DFT results

Br1 Cs3 I2 (space group Cmmm) was studied in PBEsol, where its harmonic average of the effective mass of holes over crystal directions equals 0.880 m₀, its GH equals 8.23 GPa and its isotropic Young's modulus in the Voigt–Reuss–Hill (VRH) scheme equals 20.54 GPa.
Within r2SCAN+D3(BJ), Cd1 H4 O4 Zn1 (space group P2/m) is found to have a harmonic average of the effective mass of holes over crystal directions of 1.214 m₀.
Ba2 O6 Sn1 Zr1 (space group Fm-3m) was studied in r²SCAN (remark: doubtful), where its harmonic average of the effective mass of holes over crystal directions equals 1.229 m₀.
In6 S1 Se3 Te2 (space group Cm) was studied in PBE+D3(BJ), where its harmonic average of the effective mass of holes over crystal directions equals 0.242 m₀ and its alloy formation enthalpy from the Cm parent compounds In6Se5S and In6Te5S equals 7.832 meV/atom.
Within PBE+D3(BJ), a sheet of BiSbTe3 (space group Cm) (1 layer) is found to have a harmonic average of the effective mass of holes over crystal directions of 0.438 m₀.
Cd2 Mg5 Se7 (space group Immm) was studied in LDA (remark: doubtful: the gap is so narrow that the bands may be inverted), where its harmonic average of the effective mass of holes over crystal directions equals 0.842 m₀.
O9 Sr3 Ti2 Zr1 (space group P-3m1) was studied in PBEsol (remark: doubtful), where its harmonic average of the effective mass of holes over crystal directions equals 1.166 m₀.
Ge1 Hf2 O8 Si1 (space group I-4) was studied in PBEsol (remark: doubtful), where its harmonic average of the effective mass of holes over crystal directions equals 1.401 m₀.
Within PBE, Ge1 Mg4 O12 Si1 Ti2 (space group R3) is found to have a harmonic average of the effective mass of holes over crystal directions of 1.640 m₀, a GH of 88.65 GPa, an isotropic Young's modulus in the Voigt–Reuss–Hill (VRH) scheme of 226.2 GPa, a c11 of 331.6 GPa, a c12 of 137.8 GPa and a c13 of 79.78 GPa.
Ge1 Mg2 N4 Sn1 (space group Pc) was studied in GLLB-SC, where its harmonic average of the effective mass of holes over crystal directions equals 0.665 m₀.
SnGeSi6O16 (space group C2/m) was studied in r²SCAN, where its harmonic average of the effective mass of holes over crystal directions equals 1.294 m₀ and its alloy formation enthalpy from the C2/m parent compounds SnSi3O8 and GeSi3O8 equals 12.83 meV/atom.
Al4 As1 P1 Sb2 (space group Pm) was studied in PW91, where its harmonic average of the effective mass of holes over crystal directions equals 0.335 m₀ and its alloy formation enthalpy from the Pmn21 parent compounds Al2AsSb and Al2PSb equals 1.689 meV/atom.
Al1 Ga1 In3 Sb5 (space group Pm) was studied in r2SCAN+D3(BJ) (remark: doubtful: the gap is so narrow that the bands may be inverted), where its harmonic average of the effective mass of holes over crystal directions equals 0.053 m₀.
Ge2 S2 Sc2 Se3 (space group P-3m1) was studied in rVV10, where its harmonic average of the effective mass of holes over crystal directions equals 0.667 m₀, its GH equals 24.12 GPa, its isotropic Young's modulus in the Voigt–Reuss–Hill (VRH) scheme equals 61.26 GPa, its c11 equals 99.30 GPa, its c12 equals 29.08 GPa and its c13 equals 22.41 GPa.
A 2D form of Br2 Nb1 S1 Se1 (space group C2/m) (1-layer slab) was studied in r2SCAN+D3(BJ) (remark: doubtful), where its harmonic average of the effective mass of holes over crystal directions equals 4.587 m₀.
Ba6 Ge1 O10 Si1 (space group I-42m) was studied in PBE (remark: doubtful), where its harmonic average of the effective mass of holes over crystal directions equals 1.132 m₀.
Within LDA, Ga1 In1 N4 Sc1 Y1 (space group P2/m) (remark: doubtful) is found to have a harmonic average of the effective mass of holes over crystal directions of 0.663 m₀.
orthorhombic GeS (space group Pnma) was studied in r²SCAN, where its harmonic average of the effective mass of holes over crystal directions equals 0.461 m₀. In the lab, it shows a hole mass of 1.59 m_e (orthorhombic layered, along b, 77 K, ARPES).
Ba1 Ca1 Cl2 F2 (space group Imma) was studied in PBE+D4 (remark: doubtful), where its harmonic average of the effective mass of holes over crystal directions equals 1.590 m₀.
Within r²SCAN, In2Ga4As5P (space group Cm) is found to have a harmonic average of the effective mass of holes over crystal directions of 0.103 m₀ and an alloy formation enthalpy from the Cm parent compounds InGa2P3 and InGa2As3 of 2.382 meV/atom.
Li1 Na1 O6 Ta2 (space group Cmmm) was studied in LDA, where its harmonic average of the effective mass of holes over crystal directions equals 1.691 m₀, its GH equals 114.8 GPa, its isotropic Young's modulus in the Voigt–Reuss–Hill (VRH) scheme equals 279.2 GPa and its highest Γ-point phonon frequency of the simulation cell equals 919.4 cm^-1.
Sb1 Sc1 Se2 Te1 (space group R3m) was studied in PBE+D3(BJ) (remark: doubtful: the gap is so narrow that the bands may be inverted), where its harmonic average of the effective mass of holes over crystal directions equals 0.189 m₀.
Within PBEsol, Br12 Cd3 Cs4 Pb1 (space group Im-3m) is found to have a harmonic average of the effective mass of holes over crystal directions of 0.496 m₀ and an alloy formation enthalpy from the Pm-3m parent compounds CsPbBr3 and CsCdBr3 of -4.551 meV/atom.
Within PBE+D3(BJ), a 2D form of ordered WS1.5Se0.5 (space group P2/m) (layer count 2) is found to have a harmonic average of the effective mass of holes over crystal directions of 1.121 m₀.
Within AM05, Cl3 I3 K2 Re1 (space group Fmm2) (remark: doubtful) is found to have a harmonic average of the effective mass of holes over crystal directions of 2.115 m₀.
LiNbO3 (space group C2/m) was studied in PBEsol (remark: doubtful), where its harmonic average of the effective mass of holes over crystal directions equals 1.438 m₀.
Within PBE, a 2D form of Ge6 S3 Se5 Sn2 is found to have a harmonic average of the effective mass of holes over crystal directions of 0.360 m₀.
Within RPBE, Hg2MgZn3Se6 (space group P1) is found to have a harmonic average of the effective mass of holes over crystal directions of 0.179 m₀ and an alloy formation enthalpy from the Imm2 parent compounds HgZn2Se3 and HgMg2Se3 of 1.357 meV/atom.
Within LDA, a 2D form of Bi1 Sb2 Sc1 Te6 (space group Pm) (1-layer slab) is found to have a harmonic average of the effective mass of holes over crystal directions of 0.884 m₀.
Cd8 Mg1 Se10 Zn1 (space group Pm) was studied in TPSS, where its harmonic average of the effective mass of holes over crystal directions equals 0.237 m₀ and its alloy formation enthalpy from the Cm parent compounds MgCd4Se5 and ZnCd4Se5 equals 0.003 meV/atom.
Within LDA, a 2D form of In6 S1 Se4 Te1 (space group Cm) (1-layer slab) is found to have a harmonic average of the effective mass of holes over crystal directions of 0.293 m₀.
Within PBE+D3(BJ), a 2D form of Janus SnSSe (space group P3m1) (1-layer slab) is found to have a harmonic average of the effective mass of holes over crystal directions of 0.349 m₀.